Crystal; Symmetry; System; Theory; Result; lab value
Mo1 O4 Sn1; Cmmm; -; DFT-PBE; "lattice constant a 6.757 Å; lattice constant b 6.859 Å; lattice constant c 3.156 Å; density 6.326 g/cm³; mean distance to the nearest neighbour 2.041 Å; shortest distance from O to its first shell of neighbours 2.005 Å"; -
WP2; Cmc21; +1% biaxial strain in the (100) plane; DFT-PBE; "lattice constant a 3.169 Å; lattice constant b 11.32 Å; lattice constant c 5.053 Å; density 9.004 g/cm³; mean distance to the nearest neighbour 2.289 Å; shortest distance from P to its first shell of neighbours 2.183 Å"; "WP2 (Cmc21): a = 3.165, b = 11.16, c = 4.973 Å (diffraction, on the paper's own axes); unstrained WP2 (MoP2 type, Cmc21): density = 9.17 g/cm³"
Mo1 Nb1 Si4; Cmme; -; DFT-PBE; "lattice constant a 4.610 Å; lattice constant b 8.054 Å; lattice constant c 9.190 Å; density 5.864 g/cm³; mean distance to the nearest neighbour 2.645 Å"; -
chalcopyrite AgGaS2; I-42d; -; DFT-PBEsol; "lattice constant a 5.668 Å; lattice constant c 10.57 Å; density 4.727 g/cm³; mean distance to the nearest neighbour 2.356 Å"; a = 5.755, c = 10.28 Å (chalcopyrite, 298 K), density = 4.72 g/cm³ (chalcopyrite, X-ray)